Computed values

With PBEsol, we obtain for Hg3SSeTe [P3m1] a cell volume per atom of 29.4 Å3/atom.

Calculations on perovskite BaSnO3 with PBE yield a cell volume per atom of 14.7 Å3/atom. In the lab, it shows a volume of 13.87 Å³/atom (diffraction).

Calculations on PbCd2S3 [Cc, no. 9] (Cc ordered phase) with RPBE yield a cell volume per atom of 30.2 Å3/atom.

Calculations on La2YLuO6 [Pm, no. 6] (-3% axial strain in the [001] direction) with PBE yield a cell volume per atom of 15.2 Å3/atom.